Calculated properties

With r2SCAN, we obtain for LuCu$_4$In [F$\bar{4}$3m, cubic] an average volume per atom of 14.9 Å3/atom.
Calculations on MgTi3 [P63/mmc] with PBEsol yield an average volume per atom of 17.4 Å3/atom.
Calculations on Na$_2$ZnSnO$_4$ [P2/m, monoclinic] with r2SCAN yield an average volume per atom of 11.4 Å3/atom.
Calculations on germanium(IV) selenide (GeSe$_2$) [Fdd2, orthorhombic] with HSE06+D3 yield an average volume per atom of 27.9 Å3/atom.
With r²SCAN+rVV10, we obtain for Ba$_2$GeTe$_2$Se$_2$ [P2$_1$/m, monoclinic] an average volume per atom of 33.8 Å3/atom. Measurements on Ba2GeTe2Se2 (P21/m) find a volume of 33.13 Å³/atom (diffraction).
With r2SCAN, we obtain for La$_4$Mg$_3$Sn [R$\bar{3}$m, rhombohedral] an average volume per atom of 31.2 Å3/atom.
With r2SCAN, we obtain for Zn$_5$OSe$_4$ [I$\bar{4}$m2, tetragonal] an average volume per atom of 20.0 Å3/atom.
Calculations on Th$_4$Co$_3$Sb$_8$ [P$\bar{4}$2m, tetragonal] with r²SCAN+rVV10 yield an average volume per atom of 24.5 Å3/atom.
Calculations on CaP [Fm-3m] with r2SCAN yield an average volume per atom of 25.1 Å3/atom.
With r2SCAN, we obtain for LiTi$_3$N$_2$ [P6$_3$/mmc, hexagonal] an average volume per atom of 12.8 Å3/atom.
With r2SCAN, we obtain for Mn$_3$Fe$_2$Si$_3$ [Pn$\bar{3}$m, cubic] an average volume per atom of 10.6 Å3/atom.
With r2SCAN, we obtain for BaAg$_2$Te$_2$ [Pnma, orthorhombic] an average volume per atom of 30.4 Å3/atom.
Calculations on Y$_8$C$_3$O [R$\bar{3}$m, rhombohedral] with optB86b-vdW yield an average volume per atom of 21.7 Å3/atom.
With r2SCAN, we obtain for NbIr$_2$ [I4$_1$/amd, tetragonal] an average volume per atom of 15.2 Å3/atom.
Calculations on Pr2NiTiO6 [P21/c] with r²SCAN+U yield an average volume per atom of 12.1 Å3/atom.
With r2SCAN, we obtain for LaCo$_6$Si$_4$ [P$\bar{6}$m2, hexagonal] an average volume per atom of 12.6 Å3/atom.